Computed values

## rhombohedral gallium sulfide (GaS) (space group R3m)
PBE+D3(BJ) results
atomic volume: 21.4 Å^3/atom
experiment: GaS (P63/mmc): volume = 21.57 Å³/atom (diffraction)

## spinel MgTi₂O₄
SevenNet-l3i5 (machine-learned potential) results
atomic volume: 11.1 Å^3/atom

## cubic ordered Hg₀.₅Cd₀.₅Te (space group F4̄3m)
MACE-MPA-0 (machine-learned potential) results
atomic volume: 36.9 Å^3/atom

## beta-Si3N4 (space group P63/m), started as P63/m
PBE results
atomic volume: 10.7 Å^3/atom
experiment: volume = 10.39 Å³/atom (200 K, diffraction)

## trigonal ordered TiS₁.₂₅Se₀.₇₅ (space group P3m1), P3m1 order with 10% unlike pairs
GFN1-xTB (tight binding) results
remark: doubtful: it relaxed to a cell whose proportions differ from the given one's by over 8%
atomic volume: 17.8 Å^3/atom

## Zn5S2Se2Te (space group R3m)
PBEsol results
atomic volume: 22.2 Å^3/atom

## trigonal Al₃P₂As (space group P3m1)
PBE results
atomic volume: 21.7 Å^3/atom

## rhombohedral strontium scandium zirconium oxide (SrSc₂ZrO₆) (space group R32)
MACE-MPA-0 (machine-learned potential) results
atomic volume: 13.0 Å^3/atom

## columbite TiO₂, +1% biaxial strain in the (010) plane
GFN1-xTB (tight binding) results
atomic volume: 9.3 Å^3/atom
experiment: unstrained TiO2 (P42/mnm): volume = 10.39 Å³/atom (diffraction)

## monoclinic Fe-Ni compound Fe₃Ni₂ (space group C2/m), -1.2% biaxial strain in the (100) plane
CHGNet 0.3.0 (machine-learned potential) results
atomic volume: 11.2 Å^3/atom

## monoclinic copper indium tungsten oxide (CuInW₂O₈) (space group C2/c), -1% biaxial strain in the (001) plane
AM05 results
atomic volume: 11.5 Å^3/atom
experiment: unstrained CuInW2O8 (C2/c): volume = 11.68 Å³/atom (diffraction)

## BaPbSn2Se6 (space group P4/mmm)
PBEsol results
atomic volume: 28.8 Å^3/atom